Calculated properties

Crystal, Symmetry, Case, lab value, Functional, Remark, Result
WMnNi₂, "I4/mmm, tetragonal", "(100) surface plane, 7.1 Å film", -, PBEsol+DMFT, -, largest lasting moment of a d shell in the paramagnet 3.755 μB; largest instantaneous moment of a d shell 3.871 μB
Heusler MnCo₂Ge, -, "Re dopant on a Mn site, 1 in 8", -, PBEsol+DMFT, -, largest lasting moment of a d shell in the paramagnet 3.432 μB; largest instantaneous moment of a d shell 3.606 μB
Pt₅Ag₃, "Amm2, orthorhombic", -, -, PET-OMAD-S (machine-learned potential), -, formation energy 0.00 eV/atom
FeNiGa₂, "P4/mmm, tetragonal", "Zn dopant on a Ga site, 1 in 16", -, r2SCAN+rVV10, -, substitution energy 0.18 eV
Sb₄O₅Cl₂, "P2₁/c, monoclinic", "Te dopant on a Cl site, 1 in 8", -, SevenNet-l3i5 (machine-learned potential), -, substitution energy 1.85 eV
Ti₅MoN₆, "I4/mmm, tetragonal", -, -, MACE-MPA-0 (machine-learned potential), -, bulk modulus 218 GPa
ilmenite-type ZnGeO3, R-3, "(10-11) surface, 12.4 Å film", -, HSE06, -, computed band gap 3.60 eV
chalcopyrite CdGeP₂, -, -, band gap = 1.72 eV (chalcopyrite), LAK, -, computed widest gap near the Fermi level 1.733 eV; computed gap between filled and empty levels 1.733 eV
Co2IrPtAl12, Pm, -, -, PBEsol, -, mean distance from Pt to its 12 nearest neighbours 2.712 Å; mean distance from Ir to its 12 nearest neighbours 2.689 Å
PbHfO₃, "R3c, rhombohedral", -, "PbHfO3 (perovskite, Pbam): band gap = 3.4 eV (optical measurement)", RS-DDH, -, computed widest gap near the Fermi level 4.441 eV; computed gap between filled and empty levels 4.441 eV
Sn5S6Se4, Cm, "Cl substituting for Se (site 3 of 4), 1 in 8", -, r2SCAN+D3(BJ), -, lattice constant a 13.83 Å; lattice constant b 3.727 Å; lattice constant c 14.31 Å; mean distance from the doped site to its 3 nearest neighbours 2.795 Å; change in volume per atom 0.690 %
CuTiGe, "Pnma, orthorhombic", "(010) surface plane, 3.8 Å film", -, PBEsol, -, surface energy 1.79 J/m2
AgAuAsPO4, Pm, -, -, HSE06+D3(BJ), doubtful: it includes the strain energy of another functional's geometry, energy of mixing from AgAuP2O4 and AgAuAs2O4 in the Pm structure 16.92 meV/atom
W2SeTe3, Cm, "sheet, 4 layers", -, r2SCAN+rVV10, doubtful, electron affinity 3.56 eV
YNi₄Ga₆, "P6̄m2, hexagonal", "neutral Ni-site vacancy (9-fold site), 33-atom cell, from the pure elements", -, PET-OMat-S (machine-learned potential), -, formation energy 0.85 eV
TbB₆, "Pm3̄m, cubic", "(111) surface plane, 9.4 Å film", -, PBEsol, -, surface energy 1.70 J/m2
CaRuSn, -, "slab cut parallel to the (100) plane, about 9 Å thick (on the ordered crystal's own axes), with Y for the outermost Ca", -, HISS, -, density of states within about 0.2 eV of the Fermi level 0.597 states/eV per atom
Ag₃In₇Sn₂, "P3m1, trigonal", "neutral Sn antisite on the In site (site 2 of 7), 36-atom cell", -, N12, -, density of states within about 0.4 eV of the Fermi level 0.395 states/eV per atom
Hf₂ZrTi₅N₈, "R3m, rhombohedral", "Cr dopant on a Ti site (site 4 of 5), 20% Cr", -, PBEsol+DMFT, -, largest lasting moment of a d shell in the paramagnet 1.788 μB; largest instantaneous moment of a d shell 2.370 μB
WAl₅, "P6₃22, hexagonal", "Co dopant on a W site, 12.5% Co", -, r2SCAN+rVV10, -, density of states within about 0.4 eV of the Fermi level 0.222 states/eV per atom
CaRuP, "P4/nmm, tetragonal", -, -, PBEsol, without LO-TO splitting, highest zone-center phonon 343 cm-1
TlIn₅S₆, "P2₁/m, monoclinic", "Cd dopant on an In site (site 4 of 5), 1 in 20", -, LDA, doubtful, net spin moment of the cell 0.465 μB; largest spin moment on one atom 0.043 μB
Al₆P₂AsSb₃, "P3m1, trigonal", "neutral P antisite on the As site, 48-atom cell, from the pure elements", -, vdW-DF-cx, doubtful: it includes the strain energy of another functional's geometry, formation energy -0.20 eV
Pt₂NiSi₄, "R3̄m, rhombohedral", "(112̄0) surface plane, 9.4 Å film", -, r²SCAN, -, mean distance to the nearest neighbour 2.316 Å; distance between the film's outermost nuclei 7.879 Å; shortest distance between two atoms 2.271 Å